{"compound": "In3N2P", "space_group": "Cc, monoclinic", "method": "DFT-HSE06", "theoretical widest gap near the Fermi level [eV]": 0.330, "theoretical gap between filled and empty levels [eV]": 0.330}
{"compound": "intermetallic AuAgIn", "system": "thin film exposing the (001) face, approximately 9 Å thick, with Sn on the outermost Au sites", "method": "DFT-HSE06", "remark": "doubtful", "work function [eV]": 4.07}
{"compound": "Co2FeAl", "space_group": "Fm-3m", "system": "Ir substituting for Co, 1 in 16", "method": "r²SCAN+rVV10", "substitution energy [eV]": -0.52}
{"compound": "HfNiGe", "space_group": "Pnma", "system": "(100) surface, 6.4 Å film", "method": "DFT-PBEsol", "surface energy [J/m2]": 2.44}
{"compound": "intermetallic Mg2RuPt9", "space_group": "P4/mmm, tetragonal", "system": "neutral platinum vacancy (site 3 of 4), supercell size: 24 atoms", "method": "DFT-r2SCAN", "mean outward shift of the defect site's first shell of neighbours [Å]": -0.008, "largest shift of a host atom [Å]": 0.044}
{"compound": "CaLa2Te3 (calcium lanthanum telluride)", "space_group": "P-3m1, trigonal", "system": "(10-10) face, thickness t = 7.8 Å", "method": "v2-sregTM", "work function [eV]": 3.25}
{"compound": "Sb4O5Cl2", "space_group": "P21/c", "system": "Te substituting for Cl, 1 in 8", "experiment": "undoped Sb4O5Cl2 (P21/c): band gap = 3.4 eV (powder, UV-vis absorption edge)", "method": "r²SCAN+D3(BJ)", "theoretical widest gap near the Fermi level [eV]": 1.797, "theoretical gap between filled and empty levels [eV]": 0.561}
{"compound": "intermetallic HfNb2Ir9", "space_group": "P-3m1, trigonal", "method": "DFT-PBEsol", "bulk modulus [GPa]": 333}
{"compound": "intermetallic Ca4IrZn (001)", "space_group": "C2/c, monoclinic", "system": "thickness t = 11.0 Å", "method": "DFT-PBEsol", "surface energy [J/m2]": 0.81}
{"compound": "Ba3ZrTa2O9", "space_group": "P4/mmm", "system": "neutral Ba vacancy (site 1 of 2), 30-atom cell", "method": "DFT-r2SCAN", "density of states within about 0.4 eV of the Fermi level [states/eV per atom]": 0.172}
{"compound": "CaZnGa3", "space_group": "I-4m2", "method": "PET-OMAD-S (machine-learned potential)", "shear modulus (Hill average) [GPa]": 29.26, "Young's modulus (Hill average) [GPa]": 75.22, "elastic constant C11 [GPa]": 88.84, "elastic constant C12 [GPa]": 38.97, "elastic constant C13 [GPa]": 39.00, "elastic constant C33 [GPa]": 118.5}
{"compound": "K2MgSnTe4 (potassium magnesium tin telluride)", "space_group": "I-42m, tetragonal", "system": "(100) face, thickness t = 12.8 Å", "method": "DFT-PBEsol", "ionization energy [eV]": 5.46}
{"compound": "ordered In0.75Al0.25Se0.75S0.25", "space_group": "P1, triclinic", "method": "HSE06+D3", "lattice constant a [Å]": 3.904, "lattice constant b [Å]": 6.779, "lattice constant c [Å]": 8.761, "density [g/cm³]": 4.742, "mean distance to the nearest neighbour [Å]": 2.511, "mean distance from Al to its 4 nearest neighbours [Å]": 2.507}
{"compound": "Tl2MnSiSe4 (100)", "space_group": "I-42m, tetragonal", "system": "thickness t = 4.0 Å", "method": "DFT-r2SCAN", "remark": "not the ground state", "largest spin moment on one atom [μB]": 4.454}
{"compound": "BaZrAs2O8", "space_group": "C2/m", "system": "Sr substituting for Ba, 1 in 4", "method": "DFT-PBEsol", "substitution energy [eV]": 0.25}
{"compound": "Ta4Cr3C7 (tantalum chromium carbide)", "space_group": "R3, rhombohedral", "system": "fluorine dopant on a carbon site (site 3 of 3), 7.14% F doping", "method": "DFT-r2SCAN", "lattice constant a [Å]": 8.197, "lattice constant c [Å]": 7.610, "mean distance from the doped site to its 6 nearest neighbours [Å]": 2.380, "change in volume per atom [%]": 0.910}